DFT results

With MACE-MPA-0 (machine-learned potential), we obtain for Sr2MgAl7 (P-4m2) a mean atomic volume of 22.8 Å^3/atom. With GFN1-xTB (tight binding), we obtain for B<sub>6</sub>As<sub>5</sub>Sb (#6) ((100) biaxial strain, ε = -1%) a mean atomic volume of 13.4 Å^3/atom. Experimentally, unstrained Si (Ia-3) has a volume of 18.26 Å³/atom (diffraction). With PET-OMAD-S (machine-learned potential), we obtain for BC8 Si (+3% uniaxial deformation along [110]) a mean atomic volume of 18.2 Å^3/atom. With r2SCAN, we obtain for TiSi<sub>2</sub>O<sub>6</sub> (#5) (+2.4% uniaxial deformation along [010]) a mean atomic volume of 14.7 Å^3/atom. Calculations on FrRbMnF<sub>5</sub> (#47) with HSE06 yield a mean atomic volume of 21.5 Å^3/atom. In the lab, MoS2 (R3m) shows a volume of 17.73 Å³/atom (diffraction). With r2SCAN+D3(BJ), we obtain for MoS<sub>2</sub> (#166) a mean atomic volume of 17.7 Å^3/atom. With HSE06, we obtain for Sn2SeSO10 (C2, #5) (at 6 gigapascals) a mean atomic volume of 12.8 Å^3/atom. With MACE-MPA-0 (machine-learned potential), we obtain for Mo2AsN (Pmm2) a mean atomic volume of 13.1 Å^3/atom. With rev-vdW-DF2, we obtain for Sn<sub>2</sub>TiSe<sub>6</sub> (#162) a mean atomic volume of 24.8 Å^3/atom. In the lab, C18H4Cl4N4S4 (P-1) at ambient pressure shows a volume of 13.47 Å³/atom (93 K, diffraction). With HSE06+D3, we obtain for C18H4Cl4N4S4 (P-1) (at 2 GPa) a mean atomic volume of 12.6 Å^3/atom. With GAM, we obtain for Al<sub>4</sub>NP<sub>2</sub>As (#6) a mean atomic volume of 18.3 Å^3/atom. With r2SCAN, we obtain for RbAlHf<sub>2</sub>O<sub>6</sub> (#123) a mean atomic volume of 14.2 Å^3/atom. Calculations on Ti5Mo4 (P-3m1) (-2.4% biaxial strain in the (10-10) plane) with HSE03 yield a mean atomic volume of 15.6 Å^3/atom. Calculations on PtCu<sub>2</sub>Al<sub>3</sub> (#164) with r2SCAN yield a mean atomic volume of 13.4 Å^3/atom. Calculations on Ni2AgAl4 (R-3m) with EAM (force field) yield a mean atomic volume of 17.8 Å^3/atom. With r2SCAN, we obtain for Al<sub>8</sub>N<sub>2</sub>P<sub>4</sub>SbAs (#42) (+4.5% uniaxial deformation along [001]) a mean atomic volume of 18.8 Å^3/atom. Calculations on Co<sub>2</sub>PtPd (#123) (NM calculation) with PBEsol yield a mean atomic volume of 12.4 Å^3/atom. With PET-OMat-S (machine-learned potential), we obtain for ZrPd<sub>5</sub>Ga (#123) a mean atomic volume of 16.5 Å^3/atom. In experiments on unstrained Ba4Ta2O9 (P63/m), the volume is 17.83 Å³/atom (diffraction). Calculations on Ba4Ta2O9 (P63/m) (-2.4% uniaxial strain along [1-100]) with SevenNet-l3i5 (machine-learned potential) yield a mean atomic volume of 18.2 Å^3/atom. Calculations on MgZn<sub>3</sub>O<sub>4</sub> (#8) with rigid-ion Morse (force field) yield a mean atomic volume of 11.7 Å^3/atom. Calculations on PdPt<sub>4</sub> (#12) (at 4 GPa) with vdW-DF-cx yield a mean atomic volume of 14.7 Å^3/atom. Calculations on RuMo<sub>5</sub>Cu<sub>2</sub> (#187) with PET-OMat-S (machine-learned potential) yield a mean atomic volume of 14.9 Å^3/atom. Experiment gives unstrained VTe (P63/mmc) a volume of 20.61 Å³/atom (diffraction). With MACE-MPA-0+D3(BJ) (machine-learned potential), we obtain for VTe (#63) ((001) biaxial strain, ε = -2%) a mean atomic volume of 20.1 Å^3/atom. With PET-OMat-S (machine-learned potential), we obtain for h-ZrRuP (#189) a mean atomic volume of 15.3 Å^3/atom.